With DFT (r2SCAN), we obtain for Ga4InN5 [I-4m2] an enthalpy of formation of -0.50 eV/atom. Calculations on Cd7S2Se2Te3 [R3m] with hybrid DFT (HSE06) yield an enthalpy of formation of -0.66 eV/atom. With mBEEF, we obtain for HfTiInN [P-3m1] an enthalpy of formation of -1.11 eV/atom. Calculations on GaAlAg2SSe3 [P1] with hybrid DFT (HSE06) yield an enthalpy of formation of -0.70 eV/atom. With vdW-DF-cx, we obtain for Ti2N [P-3m1] (remark: doubtful: it includes the strain energy of another functional's geometry) an enthalpy of formation of -1.46 eV/atom. Experimentally, Ti2N (P42/mnm) has a formation enthalpy of -397.4 kJ/mol (handbook value quoted as experimental). With DFT (PBEsol), we obtain for Ag2GeSSe2 [Imm2] an enthalpy of formation of -0.15 eV/atom. Calculations on TiO3 [R-3m] with DFT (PBEsol) yield an enthalpy of formation of -1.71 eV/atom. Calculations on ZnHg3Se2Te2 [R3m] with hybrid DFT (HSE06) yield an enthalpy of formation of -0.37 eV/atom.